Calculated properties

DFT (PBEsol) predicts that L21 CrCo2Al(110) surface (6.0 Å thick layer) (remark: doubtful) has a WF of 4.90 eV. DFT-LDA predicts that the (11-20) surface of Y2Ni2BiSb (yttrium nickel bismuth antimonide) in R3m, No. 160 (6.7 Å thick layer) has a WF of 3.66 eV. DFT-LDA predicts that ordered Zr0.5Hf0.5C(10-10) surface in R-3m, No. 166 (5.7 Å thick layer) has a WF of 4.18 eV. rev-vdW-DF2 gives neutral Vac_Sb (site 2 of 2) in a sheet of GeSb2Se4 (28-atom supercell) (remark: doubtful) a WF of 5.89 eV. WC predicts that the (100) surface of WAs2 (tungsten arsenide) in C2/m, No. 12 (12.0 Å thick layer) has a WF of 4.71 eV. DFT-LDA gives the (100) surface of CaN2 (calcium nitride) in I4/mmm, No. 139 (8.9 Å thick layer) a WF of 2.89 eV. revPBE predicts that a slab cut parallel to the (10-10) plane of TaN (tantalum nitride) (thickness ~8 Å, Nb replacing the outermost Ta atoms) has a WF of 3.52 eV. DFT (PBEsol) gives the (11-20) surface of Ca2N (calcium nitride) in R-3m, No. 166 (8.9 Å thick layer) a WF of 2.36 eV. Experimentally, Ca2N (R-3m) has a work function of 3.5 eV (photoemission). DFT (PBE) predicts that the (110) surface of TaMoCo2 intermetallic in Pmmm, No. 47 (8.6 Å thick layer) has a WF of 4.39 eV. DFT (PBEsol) predicts that Rh(111) surface (4.4 Å thick layer) has a WF of 5.30 eV. In experiments on the (111) surface of Rh (Fm-3m), the work function is 5.4 eV (fcc, (111) face). WC predicts that the (100) surface of epsilon-Ti2N in P42/mnm (12.4 Å film) has a WF of 2.45 eV. DFT (PBE) predicts that ordered Hf0.5Zr0.5N(11-20) surface in P-6m2, No. 187 (9.4 Å thick layer) has a WF of 3.82 eV. DFT (PBEsol) gives AlB2P2As(010) surface in Imm2, No. 44 (5.2 Å thick layer) a WF of 5.21 eV. DFT (PBEsol) predicts that the (010) surface of NbMo5 intermetallic in Cmmm, No. 65 (8.9 Å thick layer) has a WF of 4.64 eV. PBE+D3(BJ) predicts that a 2D sheet of Ni2PClBr2 in Pmm2, No. 25 (1 layer thick) (remark: doubtful) has a WF of 5.58 eV. DFT-LDA predicts that ordered NiSe0.5S0.5(11-20) surface in P-6m2, No. 187 (3.6 Å thick layer) has a WF of 4.96 eV. DFT (PBE) gives a slab cut parallel to the (110) plane of PtNiSi2 (platinum nickel silicide) (~9 Å thick) a WF of 4.75 eV. rev-vdW-DF2 gives a slab cut parallel to the (100) plane of TaWGe2Si2 (approximately 8 Å thick, indexed in the ordered unit cell, with Zr on the outermost Ge sites) a WF of 3.33 eV. PBE+D3(BJ) predicts that the (001) surface of SnGe in Pmma (12.5 Å film, hydrogen-capped) has a WF of 4.67 eV. DFT-LDA predicts that L10 CoNi(110) surface in P4/mmm, No. 123 (6.9 Å thick layer) has a WF of 4.73 eV. RPBE predicts that the (100) surface of HfNi2Si2 (hafnium nickel silicide) in I4/mmm, No. 139 (3.8 Å thick layer) has a WF of 4.30 eV. DFT (PBE) predicts that ordered Hf0.75Zr0.25N(11-20) surface in R-3m, No. 166 (4.8 Å thick layer) has a WF of 3.62 eV. r2SCAN meta-GGA gives neutral Vac_Hf in a sheet of ordered Hf0.5Zr0.5Se2 (24-atom supercell) a WF of 6.18 eV. PBE+SOC predicts that B1 LaSe(001) surface (12.2 Å thick layer) has a WF of 2.46 eV. DFT (PBE) gives ordered Cd0.5Zn0.5(11-20) surface in P-6m2, No. 187 (8.7 Å thick layer) a WF of 3.94 eV. DFT-LDA predicts that the (11-20) surface of Ni2AuAlSb2 (nickel gold aluminum antimonide) in R3m, No. 160 (8.3 Å thick layer) has a WF of 4.77 eV. DFT (PBEsol) gives the (100) surface of V2Al5 intermetallic in P4/mbm, No. 127 (4.5 Å thick layer) a WF of 4.19 eV. DFT (PBEsol) predicts that Bi_W in a sheet of WSe2 (tungsten selenide) (substituted fraction x = 1/12) has a WF of 4.93 eV. optB88-vdW predicts that Ru(311) surface in Fm-3m, No. 225 (9.2 Å thick layer) has a WF of 4.75 eV. As measured, Ru (hcp, P63/mmc) has a work function of 4.68 eV (polycrystal). WC gives a (010) film of TiRuO4 (about 13 Å thick ({110} on the underlying tetragonal axes), with Se for the outermost O) a WF of 4.91 eV. r2SCAN+SOC predicts that Pb2CGe(11-20) surface in R3m, No. 160 (8.2 Å thick layer) has a WF of 4.03 eV. DFT (PBEsol) gives PdNiGeSi(001) surface in P21, No. 4 (16.7 Å thick layer) a WF of 4.60 eV.